DFT results

Ti2SeS2 (P21/m) / r2SCAN+rVV10 / heat of formation: -1.56 eV per atom
Mg9SiSb2N2 (P-3m1, no. 164) / r2SCAN+rVV10 / heat of formation: -0.56 eV per atom
Rb2Li6Ca3B24F8 (P4/mmm) / r2SCAN+rVV10 / heat of formation: -1.35 eV per atom
NiMn2O4 (P2/m, no. 10) / r2SCAN+U / heat of formation: -1.74 eV per atom
Sr3Fe2Sc2As2O5 (I4/mmm, no. 139) / DFT (r2SCAN) / heat of formation: -2.50 eV per atom
AlPO3 (R3) / DFT (r2SCAN) / heat of formation: -2.49 eV per atom
Li2Ca2NdYF12 (Pc) / r2SCAN0 / heat of formation: -4.18 eV per atom
MgNb2O6 (Pbcn, no. 60), no spin / DFT (r2SCAN) / heat of formation: -2.96 eV per atom; vs expt.: MgNb2O6 (Pbcn): formation enthalpy -2576 kJ/mol (powder, DSC heat of reaction of MgO with Nb2O5)
Ag3ScO3 (R-3c, no. 167) / DFT (r2SCAN) / heat of formation: -1.43 eV per atom
LiSrCuO2 (P4122) / DFT (r2SCAN) / heat of formation: -1.88 eV per atom
Mg2Zn2SiN4 (Pca21, no. 29) / DFT (r2SCAN) / heat of formation: -0.75 eV per atom
In2SiO3 (Pnma, no. 62) / DFT (r2SCAN) / heat of formation: -1.95 eV per atom
CrFeAl2 (Fm-3m, no. 225) / DFT (r2SCAN) / heat of formation: -0.19 eV per atom
ZnTa2N4 (Ima2, no. 46) / DFT (r2SCAN) / heat of formation: -1.00 eV per atom
V3Se5 (P21/m, no. 11) / r2SCAN+rVV10 / heat of formation: -0.90 eV per atom
WRh3As5 (Pm, no. 6) / r2SCAN+rVV10 / heat of formation: -0.41 eV per atom
CoBe3 (Fm-3m, no. 225) / DFT (r2SCAN) / heat of formation: -0.14 eV per atom
Hf3S5 (R-3m) / r2SCAN+rVV10 / heat of formation: -1.80 eV per atom
BaCo2SnN2 (P-1, no. 2) / DFT (r2SCAN) / heat of formation: -0.27 eV per atom
Gd2PdAuSe5 (P-1, no. 2) / r2SCAN+rVV10 / heat of formation: -1.21 eV per atom
Sc5Ge2 (Pnma) / DFT (r2SCAN) / heat of formation: -0.64 eV per atom
Sc2SiTe5 (C2/m) / r2SCAN+rVV10 / heat of formation: -0.90 eV per atom
Pd4H3 (Pm-3m, no. 221) / DFT-LDA / heat of formation: -0.21 eV per atom
La2YCuO5 (C2/m) / DFT (r2SCAN) / heat of formation: -3.05 eV per atom
Li2V3O5 (P42/m, no. 84) / hybrid DFT (HSE06) / heat of formation: -2.51 eV per atom
W2AlB2 (Cmmm, no. 65) / DFT (PBEsol) / heat of formation: -0.32 eV per atom
NbAs (I41md, no. 109) / DFT (r2SCAN) / heat of formation: -0.79 eV per atom
Hf2Mo2N (P4/mmm, no. 123) / DFT (r2SCAN) / heat of formation: -0.78 eV per atom
K2Na2Tc2O3(PO4)2 (R32, no. 155) / hybrid DFT (HSE06) / heat of formation: -2.05 eV per atom
La3PdAlS7 (P63) / DFT (r2SCAN) / heat of formation: -1.91 eV per atom
Cu7MnFe10O24 (C2/m, no. 12) / DFT (r2SCAN) / heat of formation: -1.37 eV per atom
InGeO (R-3m, no. 166) / DFT (r2SCAN) / heat of formation: -0.68 eV per atom